In the lab, SrZrO3 (Pnma) shows a volume of 13.79 Å³/atom (diffraction). We ran PET-MAD-S 1.6 (machine-learned potential) on tetragonal perovskite SrZrO3 and found that its cell volume per atom is 14 Å³/atom.
When ordered Mg0.5Cd0.5S (No. 156) is calculated with PBEsol, the calculated band gap Eg is 1.9 eV.
We ran PBEsol on CaMgMnGa2 (No. 123) and found that its mean density of states in a window of roughly ±0.2 eV centred on EF is 0.468 states/eV per atom, its near-EF spin polarization is -47.98 % and its highest spin magnetic moment among all atomic sites is 0.772 μB.
Measurements on unstrained ZnO (P63mc) find a band gap of 3.2 eV (300 K). We ran LDA (VWN) on wurtzite ZnO (-1.2% equibiaxial strain in (10-10)) and found that its calculated band gap Eg is 0.7 eV.
When Ir8Cu (No. 139) is calculated with r2SCAN, the C33 is 556.6 GPa, the C44 is 205.1 GPa, the polycrystalline Poisson's ratio ν (Hill average) is 0.275, the longitudinal wave speed cL in a polycrystal is 5.253 km/s, the transverse sound velocity vt of the polycrystalline aggregate is 2.925 km/s and the elastic Debye temperature θD is 402.2 K.
When MgAuAs (No. 194) is calculated with revTPSS (remark: doubtful), the mean density of states in a window of roughly ±0.2 eV centred on EF is 0.255 states/eV per atom.
We ran r2SCAN on ordered Sn0.5Ge2.5N4 (No. 216) (in the SnSi5N8 lattice) and found that its C44 is 249.3 GPa, its polycrystalline Poisson's ratio ν (Hill average) is 0.322, its longitudinal wave speed cL in a polycrystal is 9.224 km/s, its transverse sound velocity vt of the polycrystalline aggregate is 4.731 km/s and its elastic Debye temperature θD is 757.1 K.
We ran PBEsol on Sr2CaBi2 (Cmc21) (+2% biaxial strain in the (001) plane) and found that its cell length a is 5.225 angstrom, its b is 19.36 angstrom, its c-axis lattice parameter is 7.279 angstrom, its calculated density is 5.713 g/cm3, its nearest-neighbor distance averaged over all atoms is 3.265 angstrom and its smallest first-neighbour distance of bismuth is 3.065 angstrom.
When CrMnO2F2 (No. 65) is calculated with r2SCAN+rVV10, the cell length a is 6.124 angstrom, the b is 6.708 angstrom, the c-axis lattice parameter is 3.056 angstrom, the calculated density is 4.680 g/cm3 and the nearest-neighbor distance averaged over all atoms is 1.905 angstrom.
In experiments on Mn3Si (Fm-3m), the ordered moment is 1.72 μB (single crystal, for Mn, single-crystal neutron diffraction). We ran MS-B86bl on Mn3Si (Pm-3n) (spins ferromagnetic) and found that its mean density of states in a window of roughly ±0.2 eV centred on EF is 1.209 states/eV per atom, its near-EF spin polarization is 42.65 % and its highest spin magnetic moment among all atomic sites is 0.746 μB.
We ran MACE-MPA-0 (machine-learned potential) on YCo2B2 (No. 70) and found that its frequency of the lowest Γ-point optical mode (negative values denote imaginary frequencies) is 107.2 cm⁻¹.
Experimentally, In0.5Ga0.5N (alloy, wurtzite, P63mc) has a band gap of 1.75 eV (film, 295 K, optical absorption). We ran HSE06@PBE on InGaN2 (R3m) (+3.6% shear strain between [11-20] and [1-100]) and found that its calculated direct gap Eg,dir is 1.060 eV.